Crystal, Symmetry, Case, measured, Functional, Remark, Result
KLaHfPbO6, F-43m, -, -, DFT-PBEsol, -, CBM effective mass 0.43 m₀
Pb2SSe, -, "sheet, +1% uniaxial strain along a shortest lattice vector", -, HSEsol, doubtful, VBM depth below vacuum 4.71 eV
sinoite (Si2N2O), -, (001) in-plane biaxial strain of +3%, -, HSE06@PBE, -, calculated minimum direct band gap 6.074 eV
HfCrN2, P4/mmm, -, -, DFT-PBE, -, formation enthalpy -1.11 eV atom⁻¹
WS3, P4/nmm, -, -, GFN1-xTB (tight binding), doubtful: it relaxed to a cell whose proportions differ from the given one's by over 8%, average volume per atom 26.9 Å^3/atom
TlGeTe, -, 2D sheet, -, DFT-PBE, -, calculated band gap 0.00 eV
BaAl2TiO6, I-42m, -, -, SevenNet-l3i5 (machine-learned potential), without LO-TO splitting, highest optical phonon frequency at Γ 781 cm-1
infinite-layer CaFeO2, P4/mmm, lattice parameters set to CaCuO2 values, -, DFT-PBE, -, density of states within about 0.2 eV of the Fermi energy 0.459 states/eV per atom; ⟨vF⟩ 3.642 10⁵ m/s; spin polarisation in the vicinity of the Fermi level -59.20 %; largest atomic spin magnetic moment 2.672 μ_B
BaPbZr2O6, Pmm2, +0.8% uniaxial deformation along [001], -, DFT-PBEsol, -, average volume per atom 14.6 Å^3/atom
YGaAl2N4, P-42m, +0.5% uniaxial deformation along [001], -, DFT-PBEsol, -, hole conductivity effective mass (directional harmonic mean) 1.536 m₀; strain-induced change in total energy 0.095 meV/atom; axial stress under uniaxial loading (tensile positive) 0.568 GPa
ZrSiC2, P63mc, -, -, GLLB-SC, -, calculated band gap 1.80 eV
2H-MoTe2, -, (0001) in-plane biaxial strain of +4.5%, "unstrained MoTe2 (2H, P63/mmc): band gap 1.0 eV (indirect, bulk)", GW (G₀W₀@PBE), -, calculated band gap 0.63 eV
wurtzite BP, -, -, BP (F-43m): static permittivity 11, DFT-PBEsol, -, static dielectric constant 9.4
zinc-blende InP, F-43m, +2% biaxial strain in the (001) plane, unstrained InP (F-43m): volume 25.41 Å³/atom (diffraction), rev-vdW-DF2, -, average volume per atom 26.5 Å^3/atom
WNi, P4/mmm, (001) in-plane biaxial strain of -2.4%, -, DFT-PBEsol, -, lattice strain perpendicular to the (001) planes 3.251 %
MoSeTe, R3m, (0001) in-plane biaxial strain of -2.4%, -, DFT (LDA), -, average volume per atom 21.4 Å^3/atom
KLiTa2O6, R32, -, -, DFT-PBE, -, calculated minimum direct band gap 2.595 eV
HfN, P63/mmc, under 5 GPa pressure, -, DFT-PBEsol, doubtful, ⟨vF⟩ 5.149 10⁵ m/s
cubic BaSnO3, Pm-3m, -, "bulk modulus 176 GPa (cubic perovskite, powder, 300 K, high-pressure synchrotron x-ray diffraction)", DFT-PBEsol, -, bulk elastic modulus 150 GPa
HfZrTi2Si4, Pm, -, -, SevenNet-0 (machine-learned potential), -, lowest optical phonon frequency at Γ (imaginary shown as negative) 111.8 cm-1
ordered Hf0.5Zr0.5O2, P-4m2, shear strain of +2.25% between the [110] and [001] directions, -, DFT-PBE, -, mean nearest-neighbor separation 2.065 Å; minimum first-shell distance around Hf 2.058 Å; largest Hf–ligand distance in the first coordination shell 2.075 Å
ordered ZnS0.25Se0.5Te0.25, P3m1, (0001) in-plane biaxial strain of +0.8%, -, PBEsol+D3(BJ), -, calculated minimum direct band gap 0.466 eV
ordered W0.4Mo0.6, C2/m, +1% uniaxial deformation along [001], -, DFT-r2SCAN, -, density of states within about 0.2 eV of the Fermi energy 0.506 states/eV per atom; strain-induced change in total energy 1.479 meV/atom; axial stress under uniaxial loading (tensile positive) 3.084 GPa
Ga3AlN3P, P3m1, -, -, DFT-PBEsol, -, average volume per atom 13.2 Å^3/atom